DFT results

Compound, Space group, System, Method, Theoretical smallest direct gap [eV], lab value
MoO6W, "Pmc2_1, orthorhombic", "biaxial ε_∥ = +1.5%, (001) plane", HSE06@PBE, 4.160, -
AsClGaLi, "I2_12_12_1, orthorhombic", "biaxial ε_∥ = -1%, (010) plane", HSE06@PBE, 1.890, -
hafnium titanate, "C2/m, monoclinic", -, GGA-PBE, 3.465, -
CuAu-ordered GaInP2, -, "(001)-plane biaxial strain: +3%, cell clamped out of plane", RPBE, 0.575, "unstrained Ga0.5In0.5P (alloy, F-43m): band gap 1.9 eV (298 K, direct, random alloy (disordered Ga/In))"
MoTe4W, -, free-standing 2D crystal, HSE06@PBE, 1.698, -
CdI2-type magnesium iodide, "P-3m1, trigonal", -, GW (G0W0 from PBE), 5.446, -
skippenite (Bi2Se2Te), "R-3m, rhombohedral", under uniaxial strain of +1.6% in the [11-20] direction, B3LYP, 1.311, "unstrained Bi2Se2Te (alloy, R-3m): band gap 0.25 eV (ARPES at 10-80 K)"
B2TaNbO8, I-4m2, "+2% uniaxial strain along [110], other dimensions held", LAK, 3.539, -
W3MoS7Te, -, sheet, HSE06@PBE, 2.169, -
CdZn3Se2Te2, Pm, -, HSE06@PBE, 1.415, -
AlAs4LiSn2, "I-4, tetragonal", under 3 GPa pressure, PBE0@PBE, 1.930, -
InSe, Pnnm, -, mBJ, 1.710, "InSe (rhombohedral, R3m): smallest direct gap 1.35 eV"
Al3Ga2InN6, "Cm, monoclinic", under 16 GPa pressure, r²SCAN, 2.880, -
CsP4F13, I-4, -, PBE+D3(BJ), 4.892, -
germanium telluride, "Cmcm, orthorhombic", -, rev-vdW-DF2, 0.601, -
wurtzite aluminum nitride, "P6_3mc, hexagonal", "(0001)-plane biaxial strain: +1.5%, cell clamped out of plane", HSE06@PBE, 5.033, "unstrained AlN (2H, P63mc): band gap 6.2 eV (direct)"
BrGe2IP2Sn2, -, "free-standing 2D crystal, in-plane ε_xx = ε_yy = +0.75%", r²SCAN, 1.211, -
Al6HfO12Sr, "C2, monoclinic", "(001)-plane biaxial strain: +1.5%, cell clamped out of plane", GGA-PBE, 3.341, -
Ba2HfO6Zr, "P4/mmm, tetragonal", under uniaxial strain of +2.25% in the [001] direction, HSE06@PBE, 5.337, -
CdMgTe2, "P-4m2, tetragonal", -, HSE06@PBE, 2.255, -
BiKO6Zr2, "C2/m, monoclinic", -, LDA, 3.062, -
Al3AsSb2, "P-4m2, tetragonal", "+2.25% strain along the [001] axis, no transverse cell relaxation", HSE06@PBE, 1.310, -
GaN5Y4, "R3m, rhombohedral", -, GGA-PBE, 1.293, -
zinc silicon nitride, "P3m1, trigonal", "(0001)-plane biaxial strain: +2.25%, cell clamped out of plane", PBE0@PBE, 2.516, -
AsIn4P2Sb, "P-4m2, tetragonal", under 2 GPa pressure, HSE, 0.591, -
O6Sn5Zn, "Cm, monoclinic", -, HSE, 1.555, -
Sr2ZnS3, Pnma, "+2.4% biaxial strain in the (001) plane, other dimensions held", HSE06@PBE, 3.314, -
Al5As6Ga, "Cm, monoclinic", "+2% strain along the [100] axis, no transverse cell relaxation", GGA-PBE, 1.011, -
Br3I3K2Se, "R3m, rhombohedral", -, HSE06@PBE, 1.948, -
CdPbSeTe, P3m1, -, GGA-PBEsol, 1.038, -
H6LaO6Y, "P-6, hexagonal", "biaxial ε_∥ = -2.4%, (0001) plane", HSE06@PBE, 5.571, -
hexagonal zinc selenide, -, -, HSE06@PBE, 2.147, "band gap 2.8 eV (wurtzite, 300 K, direct)"